Calculated properties

In experiments on unstrained SiC (15-layer polytype, R3m), a = 3.08, c = 37.7 Å. In experiments on unstrained SiC (15R, R3m), the density is 3.21 g/cm³. At the DFT-PBEsol level, 15R-SiC (R3m) (-1.2% biaxial strain in the (0001) plane) shows an a-axis lattice constant of 3.043 Å, a c of 37.89 Å, a mass density of 3.286 g/cm^3, a mean distance to the closest neighbouring atom of 1.869 Å, a minimum first-shell coordination distance d_min of C of 1.868 Å and a longest C bond length in the first coordination shell of 1.892 Å.
According to r2SCAN+D3(BJ), ordered SnS₀.₅Se₁.₅ (P-3m1) (-1% biaxial strain in the (0001) plane) has an a-axis lattice constant of 3.747 Å, a c of 24.80 Å, a mass density of 5.578 g/cm^3, a mean distance to the closest neighbouring atom of 2.659 Å, a minimum first-shell coordination distance d_min of S of 2.598 Å and a longest S bond length in the first coordination shell of 2.598 Å.
In experiments on unstrained Zr0.5Ti0.5O2 (orthorhombic, Pbcn), the density is 5.15 g/cm³ (theoretical density from unit cell). At the DFT (LDA) level, ordered Zr₀.₅Ti₀.₅O₂ (Pc) (-2.4% biaxial strain in the (010) plane) shows an a-axis lattice constant of 4.794 Å, a b of 5.052 Å, a c of 5.165 Å, a mass density of 5.426 g/cm^3, a mean distance to the closest neighbouring atom of 1.889 Å and a minimum first-shell coordination distance d_min of Zr of 2.037 Å.
At the DFT-PBEsol level, GeSi₅ (P3m1) shows an a-axis lattice constant of 3.875 Å, a c of 9.484 Å, a mass density of 2.869 g/cm^3 and a mean distance to the closest neighbouring atom of 2.361 Å.
At the DFT-PBE level, ordered Hf₀.₇₅Ti₀.₂₅W₂ (R3m) (-1.6% uniaxial strain along [0001]) shows an a-axis lattice constant of 5.388 Å, a c of 25.86 Å, a mass density of 15.74 g/cm^3, a mean distance to the closest neighbouring atom of 2.803 Å, a minimum first-shell coordination distance d_min of W of 2.646 Å and a longest W bond length in the first coordination shell of 2.698 Å.
Experiment gives SiO2 (Cc) a = 18.54, b = 4.99, c = 23.83 Å (X-ray diffraction, on the paper's own axes) and a density of 2.27 g/cm³ (low tridymite (monoclinic), 293 K). At the DFT-r2SCAN level, SiO₂ (Cc) shows an a-axis lattice constant of 5.077 Å, a b of 8.609 Å, a c of 8.270 Å, a mass density of 2.209 g/cm^3, a mean distance to the closest neighbouring atom of 1.608 Å and a ∠(a, c) of the conventional cell of 92.04 deg.
At the PBE+D3(BJ) level, GeSbSe (Pnna) (-1.5% biaxial strain in the (001) plane) shows an a-axis lattice constant of 5.297 Å, a b of 10.63 Å, a c of 12.12 Å, a mass density of 5.324 g/cm^3, a mean distance to the closest neighbouring atom of 2.477 Å and a minimum first-shell coordination distance d_min of Se of 2.388 Å.
According to DFT-PBEsol, ordered Sn₀.₁Si₀.₄Ge₀.₅ (Cm) has an a-axis lattice constant of 13.26 Å, a b of 4.005 Å, a c of 9.800 Å, a mass density of 4.355 g/cm^3, a mean distance to the closest neighbouring atom of 2.422 Å and a ∠(a, c) of the conventional cell of 119.4 deg.
According to DFT-PBEsol, a free-standing 2D crystal of GeSb₂SeTe₃ has an a-axis lattice constant of 4.127 Å, a mean distance to the closest neighbouring atom of 2.899 Å, a geometric thickness (center to center of the outermost atoms) of 10.85 Å, a minimum first-shell coordination distance d_min of Sb of 2.962 Å and a longest Sb bond length in the first coordination shell of 3.138 Å.
At the PBE+D3(BJ) level, HfSSe (C2/m) shows an a-axis lattice constant of 13.44 Å, a b of 3.656 Å, a c of 6.321 Å, a mass density of 6.959 g/cm^3, a mean distance to the closest neighbouring atom of 2.579 Å and a ∠(a, c) of the conventional cell of 117.1 deg.
At the rev-vdW-DF2 level, Sc₂Ge₃Te₆ (R3m) (+2% biaxial strain in the (0001) plane) shows an a-axis lattice constant of 4.169 Å, a c of 63.60 Å, a mass density of 5.585 g/cm^3, a mean distance to the closest neighbouring atom of 2.857 Å, a minimum first-shell coordination distance d_min of Ge of 2.804 Å and a longest Ge bond length in the first coordination shell of 2.824 Å.
At the DFT-PBEsol level, GaAl4As5 (Imm2) shows an a-axis lattice constant of 4.019 Å, a b of 20.08 Å, a c of 5.672 Å, a mass density of 4.007 g/cm^3 and a mean distance to the closest neighbouring atom of 2.458 Å.
At the DFT-PBEsol level, Zn₃Be₂S₄Se (R3m) shows an a-axis lattice constant of 3.683 Å, a c of 45.37 Å, a mass density of 3.939 g/cm^3, a mean distance to the closest neighbouring atom of 2.197 Å, a minimum first-shell coordination distance d_min of Be of 2.081 Å and a longest Be bond length in the first coordination shell of 2.250 Å.
At the DFT (LDA) level, CuGaRbAs₂ (P-4m2) shows an a-axis lattice constant of 3.871 Å, a c of 8.399 Å, a mass density of 4.864 g/cm^3, a mean distance to the closest neighbouring atom of 2.638 Å, a minimum first-shell coordination distance d_min of Rb of 3.286 Å and a longest Rb bond length in the first coordination shell of 3.286 Å.
At the DFT-r2SCAN level, Y₂NBr₃ (Ibam) (at 3 GPa) shows an a-axis lattice constant of 6.861 Å, a b of 13.21 Å, a c of 6.154 Å, a mass density of 5.140 g/cm^3 and a mean distance to the closest neighbouring atom of 2.559 Å.
According to DFT-PBE, InCo₄Ge (P-6m2) has an a-axis lattice constant of 4.208 Å, a c of 5.059 Å, a mass density of 9.057 g/cm^3 and a mean distance to the closest neighbouring atom of 2.428 Å.